According to optB88-vdW, Ta3Ru3GeSi2 (space group P-62m) has a calculated band gap of 0.0 eV.
According to MN15-L, titanium cobalt vanadium silicide (Ti₂CoVSi₂) (space group R3m) has a calculated band gap of 0.0 eV.
At the DFT-HSE06 level, strontium lead tin sulfide (Sr₄PbSnS₆) (space group C2/m) shows a calculated band gap of 2.4 eV.
At the DFT-HSE06 level, intermetallic TaWCo₉Cu (space group R3m) shows a calculated band gap of 0.0 eV.
According to HSE06+D3, beta-TeO2 (space group Pbca) (at 8 GPa) has a calculated band gap of 3.3 eV. Measurements on TeO2 (Pbca) at ambient pressure find an optical gap of 3.7 eV (optical absorption).
At the DFT-HSE06 level, InPd6Te (space group P4/mmm) (-1% uniaxial strain along [110]) shows a calculated band gap of 0.0 eV.
According to mTASK, paraelectric lithium metatantalate (+4.5% [0001]/[11̄00] shear strain) has a calculated band gap of 4.4 eV. Measurements on unstrained LiTaO3 (R3c) find a band gap of 4.7 eV.
At the DFT (LDA) level, CuCdGe₂As₄ (space group I4̄) shows a calculated band gap of 0.0 eV.
At the DFT-HSE06 level, intermetallic Ti₃Pt₄Bi₄ (space group I4̄2m) (biaxially strained by -1% in the (100) plane) shows a calculated band gap of 0.8 eV.
At the GW (G₀W₀@r2SCAN) level, scandium indium oxide (Sc₃InO₆) (space group R3) shows a calculated band gap of 5.8 eV.
According to r2SCAN+D3(BJ), ordered Hf₀.₅Zr₀.₅S₁.₂₅Se₀.₇₅ (space group Pm) (+1.5% [100]/[010] shear strain) has a calculated band gap of 0.8 eV.
At the rev-vdW-DF2 level, tungsten titanium molybdenum telluride (WTiMo₂Te₈) (space group Imm2) (-1.2% uniaxial strain parallel to [010]) shows a calculated band gap of 0.0 eV.
According to DFT-HSE06, cadmium gallium telluride (CdGa₂Te₄) (space group P4̄2m) (at the lattice parameters of MgGa₂Te₄) has a calculated band gap of 1.4 eV.
At the optB88-vdW level, bismuth nickel oxide (BiNiO₃) (space group R3m) (at the lattice parameters of BiFeO₃) shows a calculated band gap of 0.0 eV. In experiments on unstrained BiNiO3 (triclinic distorted perovskite, P-1), the band gap is 1.1 eV (powder, soft X-ray emission and absorption).
At the HISS level, ZrNbCN (space group Pmma) (biaxially strained by +0.5% in the (001) plane) shows a calculated band gap of 0.0 eV.
At the DFT-HSE06 level, aluminum hafnium oxide (Al₂Hf₂O₇) (space group C2/m) shows a calculated band gap of 5.3 eV.
At the DFT-HSE06 level, intermetallic RhCuAl₄ (space group C2/m) shows a calculated band gap of 0.0 eV.
According to DFT-HSE06, Cs2InF5 (space group P4/mmm) has a calculated band gap of 7.0 eV.
According to RS-DDH, RbBrCl₂ (space group R3̄m) (under biaxial strain of +2% in the (0001) plane, other dimensions fixed) has a calculated band gap of 5.1 eV.
At the AM05 level, intermetallic WMo₂Co₂ (space group I4mm) shows a calculated band gap of 0.0 eV.
According to DFT-HSE06, lithium zirconium cobalt silicide (LiZrCoSi) (space group F4̄3m) has a calculated band gap of 1.8 eV.
At the DFT-r2SCAN level, Cu₂In₄AsPSe₄ (space group C222) shows a calculated band gap of 0.0 eV.
At the GAM level, Ba4SnBr10 (space group I4/m) shows a calculated band gap of 3.3 eV.
According to PBEsol+DMFT, HfCuIr₂Co₂Al₂ (space group P4̄m2) has a calculated band gap of 0.0 eV.
According to DFT-HSE06, lithium gallium tin selenide (LiGaSnSe₄) (space group I4̄) has a calculated band gap of 2.5 eV.
At the DFT (LDA) level, C₇H₈N₄S (space group P2₁) shows a calculated band gap of 2.5 eV.
At the HISS+SOC level, C₁₂H₃₀I₄N₂ (space group C2/m) shows a calculated band gap of 2.9 eV.
At the DFT-r2SCAN level, intermetallic Ni₂Ru (space group P2/m) shows a calculated band gap of 0.0 eV.
According to r2SCAN+D3(BJ)-ATM, CS14 (space group R-3m) (at 0.5 GPa) has a calculated band gap of 2.6 eV.
At the DFT (LDA) level, Sn3As2Se6 (space group P-3) shows a calculated band gap of 0.0 eV.
According to GLLB-SC, indium gallium aluminum phosphide (In₃Ga₂AlP₆) (space group Pm) (under 6 GPa pressure) has a calculated band gap of 2.3 eV.
At the DFT (LDA) level, Y₂STeH₂ (space group P3̄m1) (at the lattice parameters of La₂STeH₂) shows a calculated band gap of 1.5 eV.